PBEsol gives Ta2Nb2Mn in I4/mmm an E_f of -0.08 eV atom⁻¹. HSE06 gives Y2ScIn3Se6 in C2/m a calculated minimum direct band gap of 1.503 eV. HSE06 gives the neutral As vacancy (site 3 of 3) in Ca2Pt3CuAs4 in P-4m2 (30-atom cell, from the pure elements) (remark: doubtful: it includes the strain energy of another functional's geometry) a formation energy E_f of 2.87 eV. PET-OMat-S (machine-learned potential) gives the neutral Ti vacancy (site 3 of 3) in Ti5TaAl2C4 in P-3m1 (48-atom cell, from the pure elements) a formation energy E_f of 7.10 eV. HLE17 predicts that a neutral F vacancy (site 1 of 3) in Mn3ZnF8 in C222 (36-atom cell) (remark: not the ground state) has a total magnetization of the cell of 45.99 Bohr magnetons and a largest single-site spin moment (m_max) of 4.745 Bohr magnetons. BEEF-vdW gives the neutral Pd vacancy (site 5 of 5) in Pd12CuSb3 in P4/mmm (32-atom cell, from the pure elements) (remark: doubtful: it includes the strain energy of another functional's geometry) a formation energy E_f of 0.58 eV. r²SCAN gives stannite Cu2ZnGeSe4 a crystallographic density Dx of 5.535 g/cm³, a ⟨dNN⟩ of 2.406 Å, a lattice parameter a of 5.580 Å, a lattice parameter c of 11.20 Å and a mean Se–neighbor distance (4 nearest neighbors) of 2.419 Å. In experiments on it, the density is 5.5 g/cm³ (tetragonal stannite, observed) and a = 5.606 Å (reported as stannite, Cu/Zn disorder likely, X-ray diffraction). r2SCAN+SOC predicts that a (110)-oriented BaSr2Zn surface in P4/mmm (8.4 Å film) has a work function of 2.47 eV. r²SCAN predicts that Ca3Al2P4 in C2/c has a lattice parameter a of 12.63 Å, a length of lattice vector b of 9.821 Å and a lattice parameter c of 6.459 Å. vdW-DF2 gives W2B2C in Imm2 a density of states within about 0.4 eV of the Fermi energy of 0.397 states/eV per atom. PET-OMAD-S (machine-learned potential) gives Hf6Ga2N in P-3m1 a shear modulus (VRH average) of 49.40 GPa, a polycrystalline Young's modulus (Hill) of 130.5 GPa, an elastic stiffness constant C11 of 193.1 GPa, an elastic stiffness constant C12 of 96.32 GPa, an elastic stiffness constant C13 of 77.51 GPa and an elastic stiffness constant C33 of 205.3 GPa. PBEsol predicts that a (11-20)-oriented LiVSe2 surface in R3m (6.7 Å film) has a calculated minimum direct band gap of 0.423 eV. r2SCAN+SOC predicts that the (11-20) surface of SrLaPt2P2 in P-3m1 (6.2 Å film) has a density of states within about 0.2 eV of the Fermi energy of 0.780 states/eV per atom. HSE06 gives OsAl2 in I4/mmm a calculated minimum direct band gap of 2.094 eV. HSE06 gives HfCuSiAs in P4/nmm (remark: doubtful: it includes the strain energy of another functional's geometry) an E_f of -0.64 eV atom⁻¹. r²SCAN gives a (001)-oriented Ti3B3N surface in Cmcm (6.0 Å film) a work function of 3.86 eV. HISS predicts that a S dopant on an I site in a sheet of CaTlTeI (1 in 9) (remark: doubtful) has a valence band maximum below the vacuum level of 6.55 eV. r²SCAN predicts that Ca2BiAsO6 in Cmc21 has an atomic volume of 14.8 A^3/atom. Experimentally, Ca2BiAsO6 (Cmc21) has a volume of 14.75 Å³/atom (diffraction). rVV10 gives the neutral Ta vacancy (site 1 of 2) in Ta2WSe2Te4 in P3m1 (36-atom cell) (remark: doubtful: the cells may differ in a second way, such as a distortion that only some of them made, so their differences needn't come from the stated change) a density of states within about 0.4 eV of the Fermi energy of 0.481 states/eV per atom. PBEsol gives a (10-10)-oriented CaBi surface in P63/mmc (16.8 Å film) a surface energy σ of 0.57 J m-2. HSE06 predicts that a (010)-oriented Ga4N2PAs surface in Cm (3.5 Å film) has a valence band maximum below the vacuum level of 5.99 eV. HSE06 gives a Pd dopant on a Co site in a sheet of CoO2 (1 in 12) (remark: doubtful: it includes the strain energy of another functional's geometry) a substitution energy of 2.13 eV. r²SCAN gives neutral antisite Ni on the Al sublattice (site 3 of 9) in Pt5NiAl9 in P3m1 (45-atom cell) a density of states within about 0.4 eV of the Fermi energy of 0.248 states/eV per atom. r²SCAN gives neutral antisite Al on the Ru sublattice (next to 4 Al, 4 Nb and 6 Ru) in NbRu4CuAl4 in Amm2 (40-atom cell, from the pure elements) a formation energy E_f of 1.31 eV. TM gives a Pb dopant on an Al site (next to 3 C) in Al6C3N2 in R-3m (1 in 18) (remark: doubtful: it includes the strain energy of another functional's geometry) a substitution energy of 4.95 eV. HSE06 predicts that a two-dimensional (2D) nanosheet of Ge2Te3 has a density of states within about 0.4 eV of the Fermi energy of 0.340 states/eV per atom. MS-B86bl gives a (110)-oriented Nb2CN surface in Cmc21 (8.2 Å film) (remark: doubtful: it includes the strain energy of another functional's geometry) a surface energy σ of 2.51 J m-2. r²SCAN gives Ti2Pd2GaBi in I-42d a lattice parameter a of 6.145 Å and a lattice parameter c of 12.20 Å. r2SCAN+D3(BJ) predicts that a Nb dopant on a Ta site in TaWS4 in Pmmn (1 in 4) has a density of states within about 0.4 eV of the Fermi energy of 0.407 states/eV per atom. PBEsol+DMFT gives a neutral S vacancy (site 3 of 7) in Hf3TiS7Se in Cm (36-atom cell) a maximum long-time d-shell magnetic moment in the paramagnetic phase of 0.632 Bohr magnetons and a largest instantaneous d-shell magnetic moment of 1.511 Bohr magnetons. r²SCAN predicts that the neutral Pt vacancy in ScPtPd6 in P4/mmm (32-atom cell) has a density of states within about 0.4 eV of the Fermi energy of 1.058 states/eV per atom. HSE06+D3(BJ) gives a Se dopant on an I site in ZrIBr2 in Amm2 (1 in 8) a calculated largest energy gap near the Fermi level of 0.497 eV and a calculated ε(lowest unoccupied) − ε(highest occupied) of 0.000 eV.